Computed values

r²SCAN+D3(BJ) predicts that a nanosheet of Pd2GeO6 in C2/m, monoclinic (N = 3 layers) has a conduction-band effective mass of 1.03 m_0. GGA-PBEsol predicts that gold silicide (Au4Si) in I-42m, tetragonal has a computed energy band gap of 0.0 eV. r²SCAN gives the (10-10) surface of Zr3PtCu2Al3 in P-62m (5.7 Å film) a WF of 3.3 eV. r²SCAN+D3(BJ)-ATM gives the (110) face of potassium strontium rhodium hydride (KSrRhH6) in F-43m, cubic (10.8 Å thick layer) a valence band maximum below the vacuum level of 5.2 eV. r²SCAN gives the (100) face of MgRb2Cl2I2 in I4/mmm, tetragonal (5.1 Å thick layer) a surface energy γ of 0.2 J/m². HSE predicts that Au substituting for Cu (site 3 of 5) in RuCo4Cu9 intermetallic in P-6m2, hexagonal (with 11.1% gold) has a DOS near E_F (about ±0.4 eV) of 0.378 states/eV per atom, a spin polarisation near the Fermi level of -33.43 %, a net μ_spin per cell of 9.223 Bohr magnetons and a largest single-site spin moment (m_max) of 2.195 Bohr magnetons. HISS gives Ba2HfSe4 in I4/mmm a conduction-band effective mass of 0.25 m_0. PET-OMAD-S (machine-learned potential) gives Pd8AgZn2 intermetallic in C2/m, monoclinic a modulus of rigidity (Hill average) of 53.72 GPa, an E_VRH of 145.9 GPa, a Poisson's ratio (Voigt–Reuss–Hill average) of 0.358, a longitudinal wave velocity of the polycrystalline aggregate of 4.618 km s⁻¹, a polycrystalline transverse sound velocity of 2.172 km s⁻¹ and a Debye temperature from elastic constants of 298.8 K. In experiments on GeCu2O4 (I41/amd), the ordered moment is 0.89 μB (for Cu, roughly, at 2 K, by neutron diffraction, on a powder). GGA-PBEsol gives GeCu2O4 in C2/c (remark: doubtful: it relaxed to a cell whose proportions differ from the given one's by over 8%) a largest single-site spin moment (m_max) of 0.553 Bohr magnetons. r²SCAN gives I substituting for S (next to 3 Hg and 1 Mg) in magnesium mercury sulfide (MgHg2S3) in Cmc21, orthorhombic (substituted fraction x = 1/18) a cell length a of 12.47 Å, a lattice parameter b of 7.215 Å, a c-axis length of 6.838 Å, a ⟨d_NN⟩ (dopant site, 4-fold coordination) of 3.037 Å and a relative variation of the volume per atom of 3.267 %. GGA-PBEsol predicts that Au2Ag7 in P-62m has a c33 of 220.0 GPa, a c44 of 13.54 GPa, a Poisson's ratio (Voigt–Reuss–Hill average) of 0.399, a longitudinal wave velocity of the polycrystalline aggregate of 3.619 km s⁻¹, a polycrystalline transverse sound velocity of 1.485 km s⁻¹ and a Debye temperature from elastic constants of 195.1 K. MACE-MPA-0 (machine-learned potential) predicts that a neutral missing Al atom in HfIrCoAl intermetallic in F-43m, cubic (32-atom supercell, referenced to the pure elements) has a formation energy of 3.1 eV. r²SCAN gives As substituting for S (10-fold site) in Sr2Sb2O2S3 in C2/m, monoclinic (substituted fraction x = 1/9) a cell length a of 13.02 Å, a lattice parameter b of 3.906 Å, a c-axis length of 9.562 Å, a ⟨d_NN⟩ (dopant site, 10-fold coordination) of 3.129 Å and a relative variation of the volume per atom of 1.321 %. r²SCAN predicts that a neutral O interstitial in CaMg3O4 in Pmmm (32-atom cell) has a computed widest band gap in the vicinity of the Fermi level of 5.159 eV and a computed highest occupied to lowest unoccupied eigenvalue gap of 5.159 eV. GGA-PBEsol predicts that the (110) face of Ta5Mo4Ni intermetallic in P4/mmm, tetragonal (9.0 Å thick layer) has a surface energy γ of 2.8 J/m². HSE12 predicts that a (110) film of HfFeRhAl (about 9 Å thick, with Tl for the outermost Al) has a magnetic moment of 0.3 μB per atom. GGA-PBEsol gives a neutral missing Pd atom in PdAl3 intermetallic in Pnma, orthorhombic (Pd-rich limit, 32-atom supercell) a formation energy of 2.7 eV. r²SCAN gives a neutral Bi antisite on the In site in bismuth indium fluoride (BiInF6) in R-3, rhombohedral (supercell of 32 atoms) an avg. 1NN radial relaxation around the defect (+ outward, − inward) of 0.147 Å and a largest displacement of a host atom of 0.241 Å. r²SCAN+D4 predicts that a neutral Al vacancy in Cu2GaAlTe4 in I-42m (32-atom cell, from the pure elements) (remark: doubtful) has a formation energy of 2.1 eV. mBEEF gives Pt4Cu5 in I4/mmm a DOS near E_F (about ±0.4 eV) of 0.738 states/eV per atom. r²SCAN predicts that thorium aluminum carbide (Th2Al2C3) in Pnnm, orthorhombic has an enthalpy of formation of -0.5 eV per atom. HSE predicts that the (100) face of beryllium mercury telluride (BeHg3Te4) in I-42m, tetragonal (9.4 Å thick layer) has a valence band maximum below the vacuum level of 5.9 eV. r²SCAN gives Sc2AgCd intermetallic in Pmma, orthorhombic a cell volume per atom of 21 Å^3/atom. DFT-LDA gives Pt2CuGa intermetallic in I4/mmm, tetragonal a DOS near E_F (about ±0.2 eV) of 0.248 states/eV per atom and a mean Fermi speed of 9.734 10⁵ m/s.